According to HSE06+D3(BJ), C8H5IN2O6 [#2] has a calculated electronic band gap of 3.21 eV.
According to HSE06, Mo2W2SeTe7 [#156] (uniaxially strained by +2% along [1-100], zero transverse strain) has a calculated electronic band gap of 0.62 eV.
At the PBEsol level, Ag2Nb5 [#139] (+2.4% equibiaxial strain in (110)) shows a calculated electronic band gap of 0.00 eV.
According to SCAN+rVV10, W3TaSSe7 [#156] has a calculated electronic band gap of 0.00 eV.
According to r²SCAN, Rb2PbBr2I2 [I4/mmm] has a calculated electronic band gap of 2.46 eV.
According to LAK, Sr2FeTaO6 [P4/mmm] has a calculated electronic band gap of 0.00 eV. As measured, Sr2FeTaO6 (alloy, Pnma) has a band gap of 2.08 eV (nanostructure, diffuse reflectance).
According to HSE06, B2PAs [#122] ([001] axis strained uniaxially by +0.8%) has a calculated electronic band gap of 1.88 eV.
According to AM05, Ba2LiAuIn4 [Amm2] has a calculated electronic band gap of 0.00 eV.